Simulation summary

r²SCAN run on orthorhombic phosphorus oxynitride (Ima2) finished: V/N = 13.3 Å^3/atom
r²SCAN run on CaTiO3 (P4/mbm) finished: magnetic moment = 0.00 μB/atom
phonons alone in r2SCAN, at 300 K run on hexagonal Co1 P2 W1 (P63/mmc) finished: electron λ_mfp (300 K, r2SCAN) = 5.0 nm
r²SCAN run on monoclinic calcium pyroniobate (Cc) finished: V/N = 13.0 Å^3/atom [measured: Ca2Nb2O7 (Pna21): volume = 12.73 Å³/atom (293 K, diffraction)]
r²SCAN run on tetragonal Ba1 K2 O7 Ta2 (I4/mmm) finished: high-frequency dielectric constant ε∞ = 3.94, frequency of the softest optical mode at the Brillouin-zone center = 69 1/cm, highest zone-centre phonon wavenumber with the longitudinal-optical (LO) correction = 828 1/cm, lowest polar transverse optical phonon frequency ωTO = 109 1/cm, Δn(0) = 3.99
r²SCAN run on BaZn2Ge2 (I4/mmm) finished: solar-weighted absorptance of a planar surface = 47 %, LSPR quality factor −ε′/ε″ (λ = 532 nm) = 0.00, R(532 nm) = 51 %, light transmittance τv of a layer of thickness 10 nm under daylight illumination = 20 %, reflectance contrast between polarisations at 532 nm = 6 points
r²SCAN run on tetragonal K2 P3 Rh4 (I4/mmm) finished: mass density = 4.80 g/cc, signed distance to the hull of all other phases (positive above) = 24 meV atom⁻¹, energy of cohesion = 4.48 eV per atom, Fermi-level density of states = 0.51 per eV per atom
r2SCAN, of the electrons alone, at long wavelengths run on hexagonal Ge3 Hf1 O9 Rb2 (P63/m) finished: refraction index = 1.722, optical birefringence = 0.055
a relaxation time of 10 fs in r2SCAN with spin-orbit coupling run on cubic cesium hexabromoniobate(V) (F-43m), temperature: 600, doping: 21 finished: peak thermoelectric power factor (PF) for electrons at 600 K with a constant relaxation time of 10 fs = 25.9 μW/(cm K²), p-type power factor maximised over carrier concentration at 600 K for a 10 fs scattering time = 33.3 μW/(cm K²)
r2SCAN with independent particles and LAK's gap, at long wavelengths run on orthorhombic Ra1 Si1 Sr1 (Pnma), gap: own, wavelength: 589, thickness: 500 finished: n(0) (IPA) = 3.89, zero-frequency birefringence at the independent-particle level = 0.211
r²SCAN run on monoclinic Ca1 Cd1 O6 Si2 (C2/c) finished: magnetic moment = 0.00 μB/atom
r²SCAN run on monoclinic Cl3 F1 Rb1 Sb1 (P21/m) finished: magnetic moment = 0.00 μB/atom
r²SCAN run on AcNiGe3 (I4mm) finished: room-temperature resistivity = 13.9 uOhm cm
HSE06 run on monoclinic H3 I3 Lu1 N1 (Pm) finished: calculated VBM–CBM gap = 3.16 eV
r²SCAN run on orthorhombic Pd3 Sb1 (Cmcm) finished: mass density = 11.13 g/cc, Fermi-level density of states = 0.52 per eV per atom
r2SCAN, of the electrons alone, at long wavelengths run on orthorhombic lithium peroxide (Cmce) finished: refraction index = 1.616, optical birefringence = 0.135
r²SCAN run on TlLaGeS4 (P21) finished: mass density = 4.78 g/cc, signed distance to the hull of all other phases (positive above) = -15 meV atom⁻¹, energy of cohesion = 4.35 eV per atom
GGA-PBEsol run on cubic Al1 Y3 (Pm-3m), wavelength: 633, thickness: 10 finished: spectrally averaged (700–1350 nm) volume-normalised absorption of a small nanosphere in water = 3.4 μm² per μm³, imaginary part of the interband dielectric function averaged over 800–2500 nm = 34.7
r2SCAN+rVV10 run on monoclinic Bi1 F1 O3 Te1 (P21) finished: heat of formation = -1.54 eV per atom
r2SCAN+rVV10 run on hexagonal Ca4 Sr1 (P63/mmc) finished: largest site-resolved magnetic moment = 0.10 Bohr magnetons, net magnetization = 0.03 T, magnitude of the spin polarization at the Fermi level = 32 %, energy by which FM order is favored over the best competing order = 13 meV per magnetic atom
r2SCAN, for the best-conducting or the mean polarisation run on orthorhombic Al2 Mg1 Pt1 (Cmcm) finished: energy ħω_pl of the lowest plasma resonance (highest-conductivity or mean polarisation) = 17.61 eV
r²SCAN run on marcasite-type iron diphosphide (Pnnm) (remark: without LO-TO splitting) finished: highest-frequency Γ mode without LO–TO splitting = 497 1/cm
GGA-PBEsol run on cubic Pd1 Rh1 Si1 (F-43m), wavelength: 633, thickness: 10 finished: metric chroma (C*) = 14, solar-weighted absorptance of a planar surface = 39 %, light transmittance τv of a layer of thickness 10 nm under daylight illumination = 27 %, hyperbolic bandwidth = 0.00 eV, reflectance contrast between polarisations at 633 nm = 0 points, spectrally averaged (400–700 nm) volume-normalised absorption of a small nanosphere in water = 20.3 μm² per μm³
HSE06+D3 run on NH4GaHBr3 (P213) finished: calculated smallest direct band-gap energy Eg,dir = 5.96 eV, mass density = 2.71 g/cc, signed distance to the hull of all other phases (positive above) = 19 meV atom⁻¹